First-principles data

1. InO(OH) in Pmn21: r2SCAN cell volume per atom 10 Å³/atom [experimental value: volume = 9.80 Å³/atom (diffraction)]
2. CaNiSiN in P4/nmm, #129: phonons alone in r2SCAN, at 300 K mean free path of conduction electrons at room temperature with the r2SCAN meta-GGA 9.7 nm
3. LiCdScF6 in P-31c, #163: r2SCAN ΔHf -3.4 eV per atom
4. Ca2NbN3 in Cmc21, #36: r2SCAN with spin-orbit coupling spin splitting at the top of the valence band with the r2SCAN meta-GGA 6 meV, r²SCAN spin-splitting energy ΔE at the CBM 0.000 meV, αR (CBM, r2SCAN) 0.01 eV Å, r2SCAN VBM valley splitting 6 meV
5. RhTe2 in C2/m: PBEsol ρph(300 K) along the most conductive axis 17.80 μΩ cm, ratio of the largest to the smallest principal resistivity 5.65, resistivity due to phonon scattering at 77 K, calculated with Ziman's formula 4.40 μΩ cm, phonon-limited temperature coefficient of resistivity α (300 K) 0.357 % per K, Drude scattering time τ at room temperature 35.2 fs, Drude plasma frequency ωp from PBEsol 2.30 eV
6. TiAl3-type Pd3Tl in I4/mmm: r2SCAN logarithmic average phonon frequency ω_log in r2SCAN 11.5 meV, electron–phonon coupling constant times mean square phonon energy 24 meV²
7. In2S3 in R3m, #160: r2SCAN, averaged at 300 K direction-averaged hole mass 1.64 m0
8. La4Lu in Immm, #71: isotropic Eliashberg theory in PBEsol superconducting transition temperature from isotropic Eliashberg theory 8.3 K
9. PaRhGa2 in Cmcm, #63: PBE cell volume per atom 18 Å³/atom
10. YBi2O4Cl in P4/mmm, #123: r2SCAN+rVV10 theoretical density 7.66 g cm⁻³, E_coh per atom 5.07 eV per atom
11. phenacite-type Li2WO4, temperature: 300: r2SCAN κL along the highest-κ direction at room temperature (r2SCAN, BTE) 3.94 W/m-K, isotropic average of the lattice thermal conductivity tensor at room temperature without isotopic disorder (phonon Boltzmann equation, r2SCAN meta-GGA) 3.39 W/m-K, 4-phonon to total scattering rate ratio for heat-carrying modes (phonon BTE, r2SCAN, 300 K) 16 %, thermal-conductivity-weighted median phonon mean free path at room temperature from r2SCAN BTE calculations 53.5 nm, lattice thermal conductivity along the a axis at room temperature from the Boltzmann transport equation with r2SCAN 3.08 W/m-K, b-axis lattice thermal conductivity at room temperature from the Boltzmann transport equation with r2SCAN 3.08 W/m-K
12. Y2VO4(PO4) in I-4m2, #119: r2SCAN maximum-to-minimum directional phonon thermal conductivity ratio at room temperature from the r²SCAN functional 1.4, smallest principal value of the lattice thermal conductivity tensor at room temperature calculated with the r²SCAN functional 7.97 W/m-K, r2SCAN BTE mode-averaged phonon linewidth normalized by frequency at room temperature 1.3 %, κL along the highest-κ direction at room temperature (r2SCAN, BTE) 11.40 W/m-K, thermal-conductivity-weighted median phonon mean free path at room temperature from r2SCAN BTE calculations 30.7 nm, isotropic average of the lattice thermal conductivity tensor at room temperature without isotopic disorder (phonon Boltzmann equation, r2SCAN meta-GGA) 9.13 W/m-K